Q: What does GGA-PBEsol give for In2GeTe (space group P-4m2)?
A: The V/N is 32 Å3/atom.

Q: What does r2SCAN+rVV10 give for tetragonal La11Se (space group P4/nmm, No. 129)?
A: The V/N is 38 Å3/atom.

Task: estimate the r²SCAN result for Zr9Pd8N6 (space group R32).
Answer: V/N 15 Å3/atom

Q: What does r2SCAN+rVV10 give for triclinic Se2Sn (space group P-1, No. 2)?
A: The V/N is 27 Å3/atom.
When Se2Sn (P-3m1) is measured, the volume is 25.73 Å³/atom (diffraction).

Task: estimate the HSE result for tetragonal GaHg2NaSe4 (space group I-4, No. 82).
Answer: V/N 28 Å3/atom

Task: estimate the r2SCAN+rVV10 result for Ca3Nb2S7 (space group Cmc21).
Answer: V/N 22 Å3/atom

Task: estimate the r²SCAN result for rhombohedral Al2Mg3O6 (space group R-3m, No. 166).
Answer: V/N 10 Å3/atom

Task: estimate the r²SCAN result for monoclinic CsN44Nb2Si22TiW8 (space group Pm, No. 6).
Answer: V/N 13 Å3/atom